Calculated properties

When Fe<sub>2</sub>HfTiO<sub>6</sub> in R3 is calculated with LDA (remark: doubtful: the run may have ended in a false, metastable or unconverged electronic or spin state), the magnetic moment per atom is 0.40 μB/atom.
We ran PBEsol on Co<sub>7</sub>PtPd<sub>6</sub> in P4/mmm (at 4 GPa) and found that its magnetic moment per atom is 1.10 μB/atom.
We ran PBE on CrFeGa2 in P4/mmm and found that its magnetic moment per atom is 0.00 μB/atom.
We ran r2SCAN on Rb<sub>2</sub>NiF<sub>5</sub> in Cmcm and found that its magnetic moment per atom is 0.12 μB/atom.
We ran r2SCAN on Li<sub>3</sub>Mn<sub>2</sub>NiO<sub>6</sub> in C2/m and found that its magnetic moment per atom is 0.00 μB/atom.
When W<sub>2</sub>Rh<sub>3</sub>Co<sub>3</sub> in Amm2 is calculated with PBEsol, the magnetic moment per atom is 0.19 μB/atom.
We ran PBE on Ru<sub>2</sub>FeNi in C2/m (+1.2% biaxial strain in the (001) plane) and found that its magnetic moment per atom is 0.55 μB/atom.
When FeRu in Pm-3m (+2% biaxial strain in the (001) plane) is calculated with RPBE, the magnetic moment per atom is 0.00 μB/atom.
We ran PBE on TiMnSn in P321 and found that its magnetic moment per atom is 0.00 μB/atom.
We ran PBEsol on CoFe<sub>2</sub>O<sub>4</sub> in Fd-3m (+0.5% biaxial strain in the (001) plane) and found that its magnetic moment per atom is 0.71 μB/atom. As measured, unstrained CoFe2O4 (spinel, Fd-3m) has a saturation moment per atom of 0.529 μB (0 K).
We ran LAK on VFeCoGe in F-43m (-2.25% uniaxial strain along [111], other dimensions held) and found that its magnetic moment per atom is 0.50 μB/atom. Measurements on unstrained VFeCoGe (alloy, Im-3m) find a saturation moment per atom of 0.4481 μB (100 K, magnetization isotherm to 3 T).
We ran TPSS on rocksalt CeSb (remark: doubtful: the cell isn't fully relaxed) and found that its magnetic moment per atom is 0.42 μB/atom. Experimentally, CeSb (Fm-3m) has a saturation moment per atom of 1 μB (field-aligned paramagnetic phase above the 1/3 plateau, single crystal, SQUID magnetometry).